Calculated properties

compound	space group	case	method	remark	result	measured
orthorhombic B2 Mo1 Sc1	No. 38	-	SevenNet-l3i5 (machine-learned potential)	-	formation energy per atom -0.60 eV per atom	-
cubic Fe2 Mn1 Si1	No. 225	+3.6% shear, axes [110] and [001]	LDA	-	magnetic moment 0.75 μ_B/atom	unstrained Fe2 Mn1 Si1 (Fm-3m): saturation moment per atom 0.575 μB (saturation magnetization)
tetragonal As1 Ta1 Y1	No. 139	-	HSEsol	-	computed band gap E_g 0.00 eV	-
tetragonal Au2 Bi1 Cu2 Sn1	No. 107	-	r²SCAN+rVV10	-	formation energy per atom 0.00 eV per atom	-
rhombohedral In2 Pb1 S2 Te2	No. 160	-	rVV10	-	DOS within ~0.2 eV of E_F 0.345 states/eV per atom	-
trigonal C1 Cr1 V1	No. 156	-	HSE06	-	computed band gap E_g 0.00 eV	-
rhombohedral Be2 Cd1 S5 Zn2	No. 160	-	r2SCAN	-	computed E_g^dir 2.646 eV	-
rhombohedral Al1 Bi1 Ca2 O6	No. 146	-	PBEsol	-	static ε_r 12.1	-
MoW3	Immm	-	HSE06	without LO-TO splitting	maximum zone-center phonon frequency (no LO-TO splitting) 269 cm-1	-
Ba2Ag	I4/mcm	-	PBEsol	without LO-TO splitting	maximum zone-center phonon frequency (no LO-TO splitting) 82 cm-1	-
trigonal Ba1 O8 Sn1 V2	No. 164	-	HSE06	-	formation energy per atom -2.47 eV per atom	-
Ti3B4	Immm	-	r2SCAN	-	formation energy per atom -1.00 eV per atom	-